First-principles data

Within DFT (PBEsol), Zr4B2SbS (P-6m2) is found to have an average volume per atom of 17 Å3/atom.
Li2ZrBr6 (P-31m) was studied in MACE-MPA-0+D3(BJ) (machine-learned potential), where its average volume per atom equals 27 Å3/atom.
Within PBEsol+U, CeCu2BiO2Se2 (P4mm) is found to have an average volume per atom of 17 Å3/atom.
Within PET-MAD-S 1.6+D3(BJ) (machine-learned potential), Hf2Sn3S6Se4 (P3m1) (at p = 1 GPa) is found to have an average volume per atom of 23 Å3/atom.
Within MACE-MPA-0 (machine-learned potential), V8CrMo3 (C2/m) is found to have an average volume per atom of 14 Å3/atom.
Within PET-MAD-S 1.6 (machine-learned potential), titanium (Fm-3m) is found to have an average volume per atom of 18 Å3/atom. In the lab, Ti (P63/mmc) shows a volume of 17.66 Å³/atom (diffraction).
TaRh (P4/nmm) was studied in DFT (r2SCAN), where its average volume per atom equals 16 Å3/atom.
Pb2Pt2SSe3 (P4mm) was studied in DFT (r2SCAN), where its average volume per atom equals 23 Å3/atom.